r2SCAN predicts that the V_{Ir}⁰ defect (11-fold site) in Zr₂Ir₃In₂ in R3̄m, No. 166 (28-site supercell) has a mean density of states in a window of roughly ±0.4 eV centred on EF of 0.352 states/eV per atom.

WC predicts that the (001) facet of α-sodium metavanadate (11.1 Å thick) has a calculated band gap of 3.11 eV. In experiments on bulk NaVO3 (C2/c), the band gap is 3.1 eV (powder, 295 K, diffuse reflectance).

TM gives a (100) slab of RuCuAl₄ (thickness ~12 Å, In replacing the outermost Al atoms) (remark: doubtful) a mean density of states in a window of roughly ±0.2 eV centred on EF of 0.441 states/eV per atom.

optB88-vdW predicts that a neutral C-on-As antisite in TiNbCAs in P-3m1 (32-atom cell) has a mean density of states in a window of roughly ±0.4 eV centred on EF of 0.336 states/eV per atom.